CaAl2O4 (P21/m) was studied in r²SCAN, where its cell volume per atom equals 10.8 Å³/atom. As measured, CaAl2O4 (P21/c) has a volume of 12.73 Å³/atom (diffraction).